First-principles data

At the PBEsol level, Ge2Sn9C (space group P3m1) shows a mass per unit volume of 5.719 g/cm3, an average nearest-neighbor distance of 2.610 Å, an a-axis lattice constant of 4.342 Å, a lattice parameter c of 21.79 Å and a mean distance between the Sn site and its first-shell neighbors of 2.736 Å. According to PBE+U, trigonal Ti3GeO8 (space group P3m1) (+2% (11-20) biaxial strain) has an average electron effective mass of 1.43 m0. At the PBE0 level, hexagonal diamond silicon (space group P6_3/mmc) (-0.5% strain applied along the [1-100] axis) shows a theoretical smallest direct gap of 2.497 eV. Experiment gives unstrained Si (Fd-3m) a smallest direct gap of 3.37 eV (0 K, at Gamma point). At the PW91 level, orthorhombic Ga3AlP4 (space group Amm2) shows a m_h* (harmonic average over directions) of 0.226 m0. According to r²SCAN, hexagonal TiRuP (space group P-62m) has a D(E) averaged from about 0.2 eV below to about 0.2 eV above E_F of 0.695 states/eV per atom. According to MACE-MPA-0 (machine-learned potential), tetragonal Ba2PbSnO6 (space group P4/mmm) has a VRH shear modulus G of 66.91 GPa, a Hill Young's modulus E_H of 168.6 GPa, a stiffness matrix element C11 of 204.9 GPa, a stiffness matrix element C12 of 80.85 GPa, a stiffness matrix element C13 of 66.27 GPa and a stiffness matrix element C33 of 217.0 GPa. At the RPBE level, In2S2Se (space group P-3m1) shows a theoretical electronic band gap of 0.0 eV. At the PBEsol level, rhombohedral ScBi2GaO6 (space group R3) shows an average electron effective mass of 0.63 m0. According to r²SCAN, B2 TiAu (space group Pm-3m) has a D(E) averaged from about 0.2 eV below to about 0.2 eV above E_F of 0.765 states/eV per atom, a mean carrier speed at the Fermi energy of 3.610 10⁵ m/s, a spin polarisation of the electronic states near the Fermi level of 17.51 % and a largest atomic spin magnetic moment of 0.864 μ_B. Measurements on TiAu (orthorhombic Pmma) find an ordered moment of 0.15 μB (for Ti, neutron diffraction). At the MACE-MPA-0 (machine-learned potential) level, tetragonal SnSiSe4 (space group I-4) shows an E_f of -0.4 eV/atom. At the PBEsol level, a nanosheet of SnCdSeTe (constrained to the SnGeSeTe lattice) (remark: doubtful) shows a work function φ of 3.9 eV. At the r²SCAN level, monoclinic Cd4ZnHgTe6 (space group Pm) (+1.5% strain applied along the [010] axis) shows an average electron effective mass of 0.07 m0. According to PBE, BaCaF4 (space group R-3m) (+2% biaxial strain in the (0001) plane, other dimensions held) has an average nearest-neighbor distance of 2.471 Å, a shortest F nearest-neighbour distance of 2.279 Å and a first-shell F bond distance (max.) of 3.200 Å. At the SevenNet-0 (machine-learned potential) level, cubic MnFeGa4O8 (space group F-43m) (P = 9 GPa) shows an atomic volume of 11 Å3/atom. At the PBE+D3(BJ) level, hexagonal Ga2TeSe (space group P-6m2) (-2.4% strain along the [11-20] axis, no transverse cell relaxation) shows an average nearest-neighbor distance of 2.505 Å, a shortest Ga nearest-neighbour distance of 2.432 Å and a first-shell Ga bond distance (max.) of 2.633 Å. At the SevenNet-0 (machine-learned potential) level, VCo2NiSi2 (space group Pmc21) shows a lowest optical-branch frequency at the BZ center (negative for an imaginary mode) of 93.71 cm^-1. According to LAK, orthorhombic ZrTiSi2 (space group Pmmm) (remark: doubtful: it includes the strain energy of another functional's geometry) has an E_f of -0.4 eV/atom. At the r²SCAN+rVV10 level, orthorhombic SrScCuS3 (space group Cmcm) shows a m_h* (harmonic average over directions) of 0.629 m0. According to LDA, monoclinic SnGeS4 (space group P2/m) (under +6.75% shear between [010] and [001]) has an average electron effective mass of 0.33 m0. According to PBE, orthorhombic AuCdPb8 (space group C222) has an atomic volume of 31 Å3/atom. According to GW (G₀W₀@PBE), monoclinic PbMg5S3Se3 (space group Cm) has a theoretical electronic band gap of 3.2 eV. According to r²SCAN, Ta (space group Im-3m) has an atomic volume of 18 Å3/atom. Experiment gives it a volume of 18.01 Å³/atom (diffraction). According to r²SCAN, hexagonal NdFeAuSi3 (space group P-6m2) has a spin polarisation of the electronic states near the Fermi level of 0.83 % and a largest atomic spin magnetic moment of 2.978 μ_B. At the PBE level, Li2TiMoO6 (space group P4/mmm) (at 20 GPa) shows a dilatation ΔV/V of -8.805 %.